{"formula": "W2P3", "sg": "P6_3/mmc", "xc": "LDA", "remark": "without LO-TO splitting", "highest zone-center phonon [cm-1]": 416}
{"formula": "Sn4STe3", "sg": "R-3m", "case": "+2% uniaxial strain along [11-20]", "xc": "LDA", "remark": "doubtful: differences from other cells or methods may come from unequal k-meshes, smearings or other settings; without LO-TO splitting", "highest zone-center phonon [cm-1]": 185}
{"formula": "Na4RaP2", "sg": "R-3m", "case": "-3% uniaxial strain along [1-100]", "xc": "r2SCAN", "remark": "without LO-TO splitting", "highest zone-center phonon [cm-1]": 262}
{"formula": "Sc2MnAuC", "sg": "P4/mmm", "xc": "MACE-MPA-0 (machine-learned potential)", "remark": "not the ground state; without LO-TO splitting", "highest zone-center phonon [cm-1]": 561}
{"formula": "CuO", "sg": "P4_2/mmc", "case": "+3% biaxial strain in the (100) plane", "xc": "vdW-DF-cx", "remark": "without LO-TO splitting", "highest zone-center phonon [cm-1]": 488, "measured": "unstrained CuO (monoclinic (tenorite), C2/c): highest zone-centre phonon 625 cm⁻¹ (powder, 300 K, Raman spectroscopy)"}
{"formula": "Ga3AlP2Sb2", "sg": "Cmm2", "case": "+4.5% uniaxial strain along [001], other dimensions held", "xc": "rVV10+SOC", "remark": "without LO-TO splitting", "highest zone-center phonon [cm-1]": 342}
{"formula": "La2Ni2Al", "sg": "Immm", "xc": "SevenNet-l3i5 (machine-learned potential)", "remark": "without LO-TO splitting", "highest zone-center phonon [cm-1]": 264}
{"formula": "BaScHg2Al2", "sg": "P-3m1", "xc": "HSE06", "remark": "without LO-TO splitting", "highest zone-center phonon [cm-1]": 273}
{"formula": "In3Ga2B2P7", "sg": "R3m", "xc": "GFN1-xTB (tight binding)", "remark": "without LO-TO splitting", "highest zone-center phonon [cm-1]": 666}
{"formula": "SrYZn", "sg": "P4/nmm", "xc": "MACE-MPA-0 (machine-learned potential)", "remark": "without LO-TO splitting", "highest zone-center phonon [cm-1]": 129}
{"formula": "Li2AlH5", "sg": "P4/mmm", "xc": "SevenNet-0 (machine-learned potential)", "remark": "without LO-TO splitting", "highest zone-center phonon [cm-1]": 1837}
{"formula": "Sn2ZnO3", "sg": "P2_1/m", "xc": "PBEsol", "remark": "without LO-TO splitting", "highest zone-center phonon [cm-1]": 571}
{"formula": "Co2In3", "sg": "P-3m1", "xc": "PET-OMat-S (machine-learned potential)", "remark": "without LO-TO splitting", "highest zone-center phonon [cm-1]": 216}
{"formula": "Nb4S3Se5", "sg": "P3m1", "case": "+1.2% uniaxial strain along [1-100]", "xc": "r2SCAN+D3(BJ)", "remark": "without LO-TO splitting", "highest zone-center phonon [cm-1]": 367}
{"formula": "Bi4As2Se3", "sg": "P-3m1", "case": "-1% uniaxial strain along [1-100]", "xc": "r2SCAN+D3(BJ)", "remark": "without LO-TO splitting", "highest zone-center phonon [cm-1]": 181}
{"formula": "Ti4Co3Cu", "sg": "Pmmm", "case": "+4.5% shear strain between [100] and [010]", "xc": "PBEsol", "remark": "without LO-TO splitting", "highest zone-center phonon [cm-1]": 309}
{"formula": "Pb7Sn3", "sg": "C2/m", "case": "-2% biaxial strain in the (001) plane", "xc": "PET-OMAD-S (machine-learned potential)", "remark": "without LO-TO splitting", "highest zone-center phonon [cm-1]": 84}
{"formula": "NiCuTe", "sg": "F-43m", "case": "at 20 GPa", "xc": "r2SCAN", "remark": "without LO-TO splitting", "highest zone-center phonon [cm-1]": 282}
{"formula": "Si4Ge3Sn", "sg": "P3m1", "xc": "HSE06", "remark": "without LO-TO splitting", "highest zone-center phonon [cm-1]": 474}
{"formula": "CdSnAs2", "sg": "P-4m2", "xc": "PBEsol", "remark": "without LO-TO splitting", "highest zone-center phonon [cm-1]": 221}
{"formula": "MoP2", "sg": "C2/m", "case": "at 3 GPa", "xc": "PBEsol", "remark": "without LO-TO splitting", "highest zone-center phonon [cm-1]": 492}
{"formula": "YZr2Al", "sg": "P4/mmm", "xc": "optPBE-vdW", "remark": "without LO-TO splitting", "highest zone-center phonon [cm-1]": 225}
{"formula": "monoclinic Cu2SnS3", "xc": "MACE-MPA-0+D3(BJ) (machine-learned potential)", "remark": "without LO-TO splitting", "highest zone-center phonon [cm-1]": 349}
{"formula": "full-Heusler MnCo2Ge", "case": "at 5 GPa", "xc": "HSE06", "remark": "without LO-TO splitting", "highest zone-center phonon [cm-1]": 293}
{"formula": "WPtCu", "sg": "P4/nmm", "xc": "PBEsol", "remark": "without LO-TO splitting", "highest zone-center phonon [cm-1]": 236}
{"formula": "Nb5Fe", "sg": "P4/mmm", "xc": "PBEsol", "remark": "without LO-TO splitting", "highest zone-center phonon [cm-1]": 246}
{"formula": "Mg2Sc2MoWO8", "sg": "C2/m", "xc": "PET-OMat-S (machine-learned potential)", "remark": "not the ground state; doubtful: it relaxed to a cell whose proportions differ from the given one's by over 8%; without LO-TO splitting", "highest zone-center phonon [cm-1]": 584}
{"formula": "AgCu2Al", "sg": "P-6m2", "xc": "PBEsol", "remark": "without LO-TO splitting", "highest zone-center phonon [cm-1]": 325}
{"formula": "MgHfPd2", "sg": "Fm-3m", "xc": "PBEsol", "remark": "without LO-TO splitting", "highest zone-center phonon [cm-1]": 267}
{"formula": "Heusler FeCo2Ge", "sg": "Fm-3m", "case": "+1.2% uniaxial strain along [110]", "xc": "SevenNet-0 (machine-learned potential)", "remark": "without LO-TO splitting", "highest zone-center phonon [cm-1]": 229}
{"formula": "Mg2SiO4", "sg": "P-3m1", "case": "+1% biaxial strain in the (0001) plane", "xc": "r2SCAN", "remark": "without LO-TO splitting", "highest zone-center phonon [cm-1]": 980, "measured": "unstrained Mg2SiO4 (Fd-3m): highest zone-centre phonon 834 cm⁻¹ (Raman)"}
{"formula": "Sn7Ge3PbSi", "sg": "P3m1", "xc": "r2SCAN", "remark": "without LO-TO splitting", "highest zone-center phonon [cm-1]": 306}